First-principles data

Ca$_{2}$MgPAs [No. 36] | PET-OMat-S (machine-learned potential) (remark: without LO-TO splitting) | highest phonon wavenumber at q = 0 (without LO–TO splitting): 334 1/cm
LaBi2O4Br [P4/mmm] | CAM-B3LYP (remark: without LO-TO splitting) | highest phonon wavenumber at q = 0 (without LO–TO splitting): 534 1/cm
W$_{3}$Ti [No. 123] | PET-OMAD-S (machine-learned potential) (remark: without LO-TO splitting) | highest phonon wavenumber at q = 0 (without LO–TO splitting): 303 1/cm
δ-Ni$_{2}$Al$_{3}$ | PET-OMat-S (machine-learned potential) (remark: without LO-TO splitting) | highest phonon wavenumber at q = 0 (without LO–TO splitting): 376 1/cm
LaPtZn [P63/mmc] | GGA-PBEsol (remark: without LO-TO splitting) | highest phonon wavenumber at q = 0 (without LO–TO splitting): 197 1/cm
SrCa$_{4}$CdSe$_{6}$ [No. 12], (010) in-plane biaxial strain of -2.4% | GGA-PBEsol (remark: without LO-TO splitting) | highest phonon wavenumber at q = 0 (without LO–TO splitting): 241 1/cm
SrCaF4 [I41/amd] | r²SCAN (remark: without LO-TO splitting) | highest phonon wavenumber at q = 0 (without LO–TO splitting): 376 1/cm
ordered Sc$_{0.25}$In$_{0.5}$Al$_{0.25}$N [No. 65] | r²SCAN (remark: without LO-TO splitting) | highest phonon wavenumber at q = 0 (without LO–TO splitting): 668 1/cm
La$_{3}$AuGa$_{2}$ [No. 123], biaxially strained by -2.25% in the (001) plane, cell otherwise fixed | r²SCAN (remark: without LO-TO splitting) | highest phonon wavenumber at q = 0 (without LO–TO splitting): 143 1/cm
Cu4Si [I4/m] | HISS (remark: without LO-TO splitting) | highest phonon wavenumber at q = 0 (without LO–TO splitting): 268 1/cm
BiNbO$_{4}$ [No. 15], (001) in-plane biaxial strain of +2% | HSE (remark: without LO-TO splitting) | highest phonon wavenumber at q = 0 (without LO–TO splitting): 800 1/cm [experimental value: unstrained BiNbO4 (Pnna): highest zone-centre phonon 894 cm⁻¹ (powder, Raman scattering at room temperature)]
ordered AuTlI$_{1.5}$Br$_{2.5}$ [No. 1], (001) in-plane biaxial strain of +3% | r2SCAN+rVV10 (remark: without LO-TO splitting) | highest phonon wavenumber at q = 0 (without LO–TO splitting): 238 1/cm